Calculated properties

HSE06+D3 predicts that Hg4 O28 S5 Se3 [#1] has a V/N of 14.1 Å³ per atom.
r2SCAN+U predicts that NaNi3O6 [Cmcm] has a V/N of 11.5 Å³ per atom.
r2SCAN+rVV10 gives B3 Cu2 I2 N3 [#150] a V/N of 17.1 Å³ per atom.
DFT-PBE predicts that La1 Mo1 Nb3 [#129] (spin-restricted) has a V/N of 20.7 Å³ per atom.
DFT-PBEsol predicts that ZrSnSb [Pnma] has a V/N of 23.3 Å³ per atom.
DFT-r2SCAN gives C2 N6 Ta2 Ti5 [#1] a V/N of 10.4 Å³ per atom.
DFT-r2SCAN gives Cu2ZnSiO4 [C2/m] a V/N of 10.3 Å³ per atom.
Experimentally, NaSbO3 (Pnma) has a volume of 11.21 Å³/atom (diffraction). DFT-r2SCAN gives perovskite NaSbO3 [Pnma] a V/N of 11.3 Å³ per atom.
DFT-r2SCAN gives FeGa2 [I4/mmm] a V/N of 13.4 Å³ per atom.
DFT-r2SCAN predicts that Be1 Cd3 Te4 [#115] has a V/N of 31.8 Å³ per atom.
DFT-r2SCAN predicts that Mg3 O4 Rb2 [#72] has a V/N of 16.2 Å³ per atom.
HSE06+D3 predicts that Hf1 N4 Ti1 Zn2 [#31] has a V/N of 11.1 Å³ per atom.